DFT results

Sn3P4 (No. 176); PET-MAD-S 1.6 (machine-learned potential); modulus of rigidity (Hill average) 18.20 GPa; VRH-averaged elastic modulus E 48.43 GPa; C11 72.24 GPa; C12 38.80 GPa; C13 29.97 GPa; C33 86.29 GPa
Ga4P2AsSb (No. 160); GFN1-xTB (tight binding); modulus of rigidity (Hill average) 12.32 GPa; VRH-averaged elastic modulus E 34.66 GPa; C11 79.72 GPa; C12 68.83 GPa; C13 34.53 GPa; C33 120.0 GPa
PdPtSbCd (P3m1); PET-MAD-S 1.6 (machine-learned potential); modulus of rigidity (Hill average) 25.64 GPa; VRH-averaged elastic modulus E 71.33 GPa; C11 129.3 GPa; C12 110.1 GPa; C13 83.34 GPa; C33 173.0 GPa
SnGa2Ti2Ge (No. 99); SevenNet-l3i5 (machine-learned potential); modulus of rigidity (Hill average) 28.58 GPa; VRH-averaged elastic modulus E 77.04 GPa; C11 92.00 GPa; C12 59.42 GPa; C13 68.00 GPa; C33 265.6 GPa
Al2AsBi (No. 156), fixed Al2AsSb cell; r2SCAN meta-GGA; modulus of rigidity (Hill average) 32.92 GPa; VRH-averaged elastic modulus E 85.04 GPa; C11 116.6 GPa; C12 48.63 GPa; C13 35.44 GPa
TiBaO3 (No. 221), fixed BaSnO3 cell; DFT (PBE); modulus of rigidity (Hill average) 69.08 GPa; VRH-averaged elastic modulus E 162.1 GPa; C11 139.4 GPa; C12 54.42 GPa; C44 95.64 GPa [expt.: unstrained TiBaO3 (cubic, Pm-3m): Young's modulus 120 GPa (ceramic, above Tc), C11 214 GPa, C12 140 GPa, C44 108 GPa (single crystal, paraelectric phase); unstrained TiBaO3 (tetragonal, P4mm): shear modulus 67 GPa (293 K, polycrystal average from single-crystal data)]
Al3In3PAs5 (No. 8); PET-MAD-S 1.6 (machine-learned potential); modulus of rigidity (Hill average) 32.94 GPa; VRH-averaged elastic modulus E 84.26 GPa
MoWNbSi6 (No. 44); MACE-MPA-0 (machine-learned potential); modulus of rigidity (Hill average) 162.6 GPa; VRH-averaged elastic modulus E 396.9 GPa; Poisson's ratio (Voigt–Reuss–Hill average) 0.221; polycrystalline longitudinal sound velocity 7.938 km/s; transverse acoustic velocity vT in polycrystalline form 4.753 km/s; Debye characteristic temperature from elastic data 651.6 K
Cu2Ga2S3Se (Pc); PET-OMat-S+D3(BJ) (machine-learned potential); modulus of rigidity (Hill average) 33.04 GPa; VRH-averaged elastic modulus E 87.20 GPa; maximum zone-centre vibrational frequency of the computational cell 353.0 cm⁻¹; E − E(C2 order, 50% unlike pairs) 1.194 meV atom⁻¹
NaCl-type SnSe; DFT (PBE) (remark: doubtful); modulus of rigidity (Hill average) 31.08 GPa; VRH-averaged elastic modulus E 76.97 GPa; C44 20.29 GPa; Poisson's ratio (Voigt–Reuss–Hill average) 0.238; polycrystalline longitudinal sound velocity 3.943 km/s; transverse acoustic velocity vT in polycrystalline form 2.311 km/s [expt.: SnSe (Pnma): Poisson's ratio 0.37 (ultrasonic pulse echo), transverse speed of sound 1250 m/s (ultrasonic pulse echo); SnSe (α, Pnma): shear modulus 16 GPa, Young's modulus 39 GPa, longitudinal speed of sound 2717 m/s, or 2.717 km/s]
B1 CrC; PET-OMat-S (machine-learned potential); modulus of rigidity (Hill average) 178.3 GPa; VRH-averaged elastic modulus E 442.9 GPa; C11 587.9 GPa; C12 134.3 GPa; C44 151.8 GPa; Poisson's ratio (Voigt–Reuss–Hill average) 0.241
LiO3Cl (No. 62); DFT (PBEsol); modulus of rigidity (Hill average) 10.24 GPa; VRH-averaged elastic modulus E 26.02 GPa; Poisson's ratio (Voigt–Reuss–Hill average) 0.271; polycrystalline longitudinal sound velocity 3.596 km/s; transverse acoustic velocity vT in polycrystalline form 2.016 km/s
ScCa2TaO6 (Pmm2); MACE-MPA-0 (machine-learned potential); modulus of rigidity (Hill average) 48.50 GPa; VRH-averaged elastic modulus E 125.7 GPa
cubic Cu2S; SevenNet-l3i5 (machine-learned potential); modulus of rigidity (Hill average) 13.31 GPa; VRH-averaged elastic modulus E 38.32 GPa; C11 113.5 GPa; C12 102.2 GPa; C44 23.39 GPa
YOBiS2 (No. 129); r2SCAN+D3(BJ); modulus of rigidity (Hill average) 32.27 GPa; VRH-averaged elastic modulus E 84.27 GPa; C11 162.6 GPa; C12 64.92 GPa; C13 34.80 GPa; C33 92.99 GPa
SnGeSi2O8 (No. 6); MACE-MPA-0 (machine-learned potential); modulus of rigidity (Hill average) 140.2 GPa; VRH-averaged elastic modulus E 349.2 GPa; Poisson's ratio (Voigt–Reuss–Hill average) 0.245; polycrystalline longitudinal sound velocity 8.735 km/s; transverse acoustic velocity vT in polycrystalline form 5.076 km/s; Debye characteristic temperature from elastic data 790.4 K
cubic AlSb, fixed GaSb cell; PET-MAD-S 1.6+D3(BJ) (machine-learned potential); modulus of rigidity (Hill average) 26.05 GPa; VRH-averaged elastic modulus E 67.82 GPa; C11 79.22 GPa; C12 45.98 GPa; C44 35.20 GPa; Poisson's ratio (Voigt–Reuss–Hill average) 0.302 [expt.: unstrained AlSb (F-43m): shear modulus 31.9 GPa, Young's modulus 83 GPa (polycrystal, 298 K), C11 87.7 GPa (single crystal, 300 K), C12 44.3 GPa (300 K), C44 41.6 GPa (300 K); unstrained AlSb (zincblende, F-43m): Poisson's ratio 0.33]
PtGe (No. 216); PET-OMAD-S (machine-learned potential); modulus of rigidity (Hill average) 1.50 GPa; VRH-averaged elastic modulus E 4.49 GPa; C11 119.4 GPa; C12 109.8 GPa; C44 0.50 GPa; Poisson's ratio (Voigt–Reuss–Hill average) 0.493
γ-InSe (No. 160); PBE+D3(BJ); modulus of rigidity (Hill average) 14.96 GPa; VRH-averaged elastic modulus E 37.91 GPa; relative energy vs. the P63/mmc polymorph -1.94 meV atom⁻¹
Al2Ga3InN6 (No. 156); SevenNet-0 (machine-learned potential); modulus of rigidity (Hill average) 84.28 GPa; VRH-averaged elastic modulus E 217.9 GPa; C11 293.9 GPa; C12 127.2 GPa; C13 103.1 GPa; C33 321.3 GPa
RbH (No. 225), fixed CsH cell; r2SCAN meta-GGA; modulus of rigidity (Hill average) 6.02 GPa; VRH-averaged elastic modulus E 13.31 GPa; C11 11.63 GPa; C12 2.65 GPa; C44 7.32 GPa
HgZnS2 (P63mc); vdW-DF2; modulus of rigidity (Hill average) 17.26 GPa; VRH-averaged elastic modulus E 46.28 GPa; C11 68.85 GPa; C12 38.87 GPa; C13 32.66 GPa; C33 92.32 GPa
Li2NaKSe2 (No. 99); DFT (PBE); modulus of rigidity (Hill average) 13.56 GPa; VRH-averaged elastic modulus E 34.19 GPa; C11 54.95 GPa; C12 7.70 GPa; C13 17.99 GPa
SnCd4SiO8 (No. 216); MACE-MPA-0 (machine-learned potential); modulus of rigidity (Hill average) 35.04 GPa; VRH-averaged elastic modulus E 96.06 GPa; C11 166.5 GPa; C12 102.5 GPa; C44 37.20 GPa; Poisson's ratio (Voigt–Reuss–Hill average) 0.371
Ni4Ge3Si3 (No. 187); SevenNet-l3i5 (machine-learned potential); modulus of rigidity (Hill average) 23.03 GPa; VRH-averaged elastic modulus E 65.67 GPa; C11 157.9 GPa; C12 142.6 GPa; C13 126.0 GPa; C33 243.3 GPa
Ta4CoAl7 (Imm2); MACE-MPA-0 (machine-learned potential); modulus of rigidity (Hill average) 60.48 GPa; VRH-averaged elastic modulus E 160.9 GPa
CdAs2O6 (No. 162); PET-OMat-S (machine-learned potential); modulus of rigidity (Hill average) 58.74 GPa; VRH-averaged elastic modulus E 152.8 GPa; C11 296.2 GPa; C12 126.1 GPa; C13 61.41 GPa; C33 150.8 GPa
wurtzite SiGe; DFT (PBEsol); modulus of rigidity (Hill average) 57.01 GPa; VRH-averaged elastic modulus E 138.7 GPa; relative energy vs. the Imm2 polymorph 17.56 meV atom⁻¹; Poisson's ratio (Voigt–Reuss–Hill average) 0.216; calculated Vickers hardness (empirical relation) 8.609 GPa
BiTaLi2N4 (No. 12); MACE-MPA-0 (machine-learned potential); modulus of rigidity (Hill average) 54.87 GPa; VRH-averaged elastic modulus E 140.2 GPa; Poisson's ratio (Voigt–Reuss–Hill average) 0.278; polycrystalline longitudinal sound velocity 4.722 km/s; transverse acoustic velocity vT in polycrystalline form 2.619 km/s; Debye characteristic temperature from elastic data 380.1 K
Al3P2As (No. 44); PET-OMat-S (machine-learned potential); modulus of rigidity (Hill average) 44.02 GPa; VRH-averaged elastic modulus E 111.0 GPa; Poisson's ratio (Voigt–Reuss–Hill average) 0.260; calculated Vickers hardness (empirical relation) 6.648 GPa; polycrystalline longitudinal sound velocity 6.992 km/s; transverse acoustic velocity vT in polycrystalline form 3.982 km/s
cubic HgF2; MACE-MPA-0 (machine-learned potential); modulus of rigidity (Hill average) 12.46 GPa; VRH-averaged elastic modulus E 35.82 GPa; C11 139.2 GPa; C12 72.39 GPa; C44 5.50 GPa; Poisson's ratio (Voigt–Reuss–Hill average) 0.437
WMoTe4 (P-6m2); DFT-LDA; modulus of rigidity (Hill average) 37.22 GPa; VRH-averaged elastic modulus E 87.53 GPa; C11 143.8 GPa; C12 30.73 GPa; C13 13.98 GPa